Calculated properties

[r²SCAN+D3(BJ)] monoclinic As₂Te₃ (arsenic tritelluride) in No. 12: cell volume per atom = 28 A^3/atom
[DFT (PBEsol)] rhombohedral ordered ZnS₀.₂Se₀.₈ in No. 160: cell volume per atom = 22 A^3/atom
[DFT (r2SCAN)] HfNb2Mo in Immm: cell volume per atom = 18 A^3/atom
[MS0] cubic FeSi (iron monosilicide) in No. 221, (111) plane strained biaxially by -2%: cell volume per atom = 10 A^3/atom
[DFT (r2SCAN)] rhombohedral KLi₂Sb (potassium lithium antimonide) in No. 160: cell volume per atom = 30 A^3/atom
[DFT (PBEsol)] triclinic Cd₂MgZn₃Te₆ (cadmium magnesium zinc telluride) in No. 1: cell volume per atom = 31 A^3/atom
[hybrid DFT (HSE06)] orthorhombic Ga₃In₂P₂As₃ in No. 44: cell volume per atom = 24 A^3/atom
[DFT (PBEsol)] orthorhombic intermetallic RuPtCuAl in No. 47: cell volume per atom = 13 A^3/atom
[DFT-LDA] tetragonal In₄PN₂Sb in No. 115: cell volume per atom = 21 A^3/atom
[DFT (r2SCAN)] orthorhombic intermetallic MnCo₂Sn₃ in No. 65: cell volume per atom = 18 A^3/atom
[DFT (PBEsol)] tetragonal In₄BP₄As in No. 119, at 1 GPa: cell volume per atom = 22 A^3/atom
[DFT (r2SCAN)] IrSb2 in Fm-3m: cell volume per atom = 22 A^3/atom
[r²SCAN+rVV10] 2H-tungsten disulphide, at 6 GPa: cell volume per atom = 17 A^3/atom [observed: WS2 (P63/mmc) at ambient pressure: volume 17.68 Å³/atom (diffraction)]
[DFT (r2SCAN)] orthorhombic LaCo₂Si₂ (lanthanum cobalt silicide) in No. 69: cell volume per atom = 16 A^3/atom [observed: LaCo2Si2 (I4/mmm): volume 16.27 Å³/atom (diffraction)]
[r²SCAN+D3(BJ)] monoclinic RhGaBr₆ (rhodium gallium bromide) in No. 5: cell volume per atom = 27 A^3/atom
[DFT (PBEsol)] hexagonal ZnTa₃B₈ (zinc tantalum boride) in No. 191: cell volume per atom = 9 A^3/atom